DFT results

compound; space group; case; theory; result; lab value
Li3Pt4Ge; R-3m, #166; -; r²SCAN; total magnetic moment per atom 0.00 μB per atom; -
CuHg2InTe4; I-4; temperature: 300; Boltzmann equation in PET-MAD, on a structure that the potential relaxed and DFT didn't; "average lattice thermal conductivity at 300 K from the Boltzmann transport equation with a machine-learned potential 1.39 W/m-K; κph at 300 K along the most thermally conductive direction, from the BTE using a machine learning potential (MLP) 1.45 W/m-K; lowest principal lattice thermal conductivity (LTC) at 300 K from a phonon BTE calculation with a machine learning potential (MLP) 1.37 W/m-K; max/min LTC anisotropy at 300 K (MLIP-BTE) 1.06; MLIP-BTE average κ_lat at 300 K with no isotope scattering 1.40 W/m-K; phonon ⟨Γ/ω⟩ at 300 K (MLIP, BTE) 4.02 %"; -
ReTcB4; Pmm2, #25; -; the Boltzmann equation for a metal (r2SCAN, scaled by Ziman's formula, with PBEsol's spin-orbit correction); Ziman resistivity ρe-ph at T = 77 K 2.22 uOhm cm; -
ordered Ge0.125Si0.875C; C2, #5; -; r²SCAN; "shear modulus 197 GPa; E 457 GPa"; -
HgCdZn; Ama2; -; r2SCAN+rVV10; total magnetic moment per atom 0.00 μB per atom; -
KBa3Ta4O12; Im-3m, #229; (310) slab; r²SCAN; surface energy per unit area 1.28 J/m²; -
Ca3Ga2Si3O12; Ia-3d, #230; -; G0W0 with spin-orbit coupling; theoretical band gap 7.63 eV; -
CsRbMgGeTe4; C2; -; G0W0 from r2SCAN, before the exciton; theoretical G0W0 band gap without excitonic effects 2.61 eV; -
B6O7N5H11; P21, #4; -; HSE06+D3; total magnetic moment per atom 0.00 μB per atom; -
Mg2AsI6Br; C2/m, #12; -; an independent-particle absorption spectrum (r2SCAN, shifted to HSE06's gap); "theoretical energy of the absorption threshold above the fundamental gap 0.01 eV; birefringence at a wavelength of 589 nm 0.225; refractive index at 589 nm 2.37"; -
chalcopyrite silver aluminum selenide; I-42d, #122; -; r2SCAN+rVV10; volume 24.3 Å³ per atom; volume 23.83 Å³/atom (diffraction)
ScZr2N3; Immm; -; r²SCAN; total magnetic moment per atom 0.00 μB per atom; -
Sb2SiO5; Cmc21, #36; -; r2SCANh, of the electrons alone, at long wavelengths; "birefringence 0.127; refractive index 2.011"; -
YCuTe2; P3m1; temperature: 300; Boltzmann equation in r2SCAN; "r2SCAN BTE lattice thermal conductivity at 300 K, averaged over x, y and z 3.87 W/m-K; 300 K lattice thermal conductivity (LTC) in the lowest-κ direction from r2SCAN Boltzmann transport calculations 3.11 W/m-K; κL anisotropy (max/min) at 300 K from the r²SCAN phonon BTE 1.37; mean fractional phonon linewidth at T = 300 K from r²SCAN Boltzmann transport calculations 2.04 %; off-diagonal share of the lattice thermal conductivity at 300 K from r2SCAN Boltzmann transport 2.25 %"; -
La3Au3Bi2Sb2; I213, #199; temperature: 900, bands: hse06; Boltzmann transport with scattering in proportion to the density of states (r2SCAN's bands fitted to HSE06's, without spin-orbit coupling); undoped Seebeck coefficient at 900 K (scattering rate proportional to the DOS) -456 μV K⁻¹; -
cesium hexafluorotantalate (CsTaF6); R-3, #148; (11-20) slab; r²SCAN; surface energy per unit area 0.11 J/m²; -
LiSn; Cmcm, #63; -; rev-vdW-DF2; theoretical band gap 0.00 eV; LiSn (P2/m): band gap 0 eV (metallic, no gap)
Mg2B2N; R-3m, #166; spin-orbit: if heavy; r²SCAN; "r2SCAN electron-phonon resistivity at 300 K in the lowest-resistivity direction, including any SOC correction 13.13 uOhm cm; resistivity anisotropy ρ_max/ρ_min (r2SCAN, with any spin-orbit correction) 1.70; electrical resistivity due to phonon scattering at 77 K in the Ziman approximation, using r2SCAN with any correction for spin-orbit interaction 0.67 uOhm cm; phonon-limited TCR at 300 K 0.538 % per K; electron Drude lifetime τD at T = 300 K from r2SCAN, with spin–orbit correction if any 8.7 fs; unscreened free-carrier plasma energy (r2SCAN meta-GGA, any SOC correction included) 5.57 eV"; -
BaTe3O8; P42/m, #84; -; HSE06+D3; total magnetic moment per atom 0.00 μB per atom; -
anatase-type tin dioxide; I41/amd, #141; -; HSE; volume 13.5 Å³ per atom; SnO2 (P42/mnm): volume 11.91 Å³/atom (diffraction)
Ga4OSe4; P2/m, #10; -; Meep, on r2SCAN with the gap of HSE06; "wire-grid extinction ratio (ER) at λ = 248 nm 36.0 dB; WGP transmittance at 248 nm 39 %"; -
Rb2TiTe5; I4/mcm, #140; -; r2SCAN+rVV10; total magnetic moment per atom 0.00 μB per atom; -
ordered Hf0.25Ti0.75O2; P-4m2, #115; gap: G0W0; the Bethe-Salpeter equation (on r2SCAN's bands, from G0W0's gap); theoretical excitation energy of the lowest bright exciton (using the G0W0 quasiparticle gap) 3.92 eV; -
Ta(AsO3)(TeO3); P21, #4; -; r2SCAN+rVV10; "shear modulus 34 GPa; E 81 GPa"; -
YOsSi3; I4mm, #107; -; GGA-PBEsol; "volumetric mass density 7.12 g/cc; E_hull (compound itself excluded from the hull) 40 meV per atom; Fermi-level density of states 0.37 per eV per atom"; -
Se9S; P3121, #152; -; r2SCAN+rVV10; bulk modulus B0 20 GPa; -
HgGe2Si2O7; P-1, #2; gap: HSE06, wavelength: 589, thickness: 500; r²SCAN; theoretical Kane energy EP of the lowest direct interband transition 0.09 eV; -
NiSi5P4; I-4, #82; -; Meep, on r2SCAN with the gap of HSE06; "wire-grid extinction ratio (ER) at λ = 365 nm 42.9 dB; WGP transmittance at 365 nm 62 %"; -
La2NiS; Cmcm, #63; -; r2SCAN, with independent particles; "extinction coefficient κ of the film at a wavelength of 248 nm 1.39; 248 nm refractive index (RI) of the film 1.88"; -
sulvanite-type copper tantalum telluride; -; -; HSE; "theoretical minimum direct energy gap 2.32 eV; theoretical band gap including spin-orbit coupling 1.74 eV; volumetric mass density 6.69 g/cc; E_hull (compound itself excluded from the hull) -100 meV per atom"; -
Li2Cu4GeSi; P4/mmm, #123; -; r²SCAN; total magnetic moment per atom 0.00 μB per atom; -
Li6Mg3CrGe2O12; P1, #1; -; a learned potential, harmonic, on a structure that the potential relaxed and DFT didn't; "lowest Γ-point optical phonon frequency from a machine-learned potential (negative if imaginary) 106 cm⁻¹; MLIP highest zone-center phonon frequency without the non-analytical correction 819 cm⁻¹; lowest phonon frequency at cell-doubling wavevectors from a machine-learning potential (negative if imaginary) 56 cm⁻¹; MLIP minimum phonon frequency ω_min (negative if imaginary, otherwise 0) 0 cm⁻¹; highest phonon wavenumber calculated with a machine-learning force field 841 cm⁻¹; average phonon frequency from a machine-learning interatomic potential 423 cm⁻¹"; -